{"formula": "CoPdO2 delafossite", "xc": "MS2", "isotropic shear modulus [GPa]": 102, "isotropic Young's modulus [GPa]": 266, "isotropic Poisson's ratio": 0.308, "elastic constant C11 [GPa]": 354, "elastic constant C12 [GPa]": 128, "elastic constant C13 [GPa]": 140}
{"formula": "ZnSc2S4 thiospinel", "xc": "LAK", "volume [Å³ per atom]": 21.2}
{"formula": "spinel CuRh2S4", "sg": "Fd-3m", "xc": "DFT-LDA", "magnetic moment [μB per atom]": 0.00}
{"formula": "monoclinic Na2In2SiS6", "sg": "Cc", "xc": "r2SCAN meta-GGA", "volume [Å³ per atom]": 25.3, "experimental value": "volume 24.43 Å³/atom (293 K, diffraction)"}
{"formula": "RbTiO(PO4)", "sg": "Pna21", "xc": "r2SCAN+rVV10", "bulk modulus [GPa]": 93}
{"formula": "full-Heusler Ru2TiSi", "xc": "HSE06 hybrid DFT", "volume [Å³ per atom]": 13.1}
{"formula": "rhombohedral Ni3TeO6", "sg": "R3", "xc": "HSE06+D3", "remark": "D3 may have made this false", "spin moment of Ni [μB]": 1.71, "experimental value": "ordered moment 1.93 μB (for Ni, taken as equal on the three Ni sites, at 1.5 K, by neutron diffraction, on a powder)"}
{"formula": "tetragonal Zn3P2S8", "sg": "P-4n2", "xc": "BLYP", "volume [Å³ per atom]": 23.8, "experimental value": "volume 21.31 Å³/atom (diffraction)"}
{"formula": "L12 ErPt3", "xc": "HSEsol", "lattice constant a [Å]": 4.022, "experimental value": "a = 4.05 Å (ordered Cu3Au type)"}
{"formula": "Ti2GaN", "sg": "P63/mmc", "xc": "B3LYP", "volume [Å³ per atom]": 13.1}
{"formula": "monoclinic K2EuSiSe5", "sg": "P21/c", "xc": "HSEsol", "magnetic moment [μB per atom]": 0.78}
{"formula": "chalcopyrite AgAlS2", "sg": "I-42d", "case": "at the r²SCAN equilibrium geometry", "xc": "r2SCAN0", "calculated band gap [eV]": 4.18, "experimental value": "band gap 3.13 eV (chalcopyrite)"}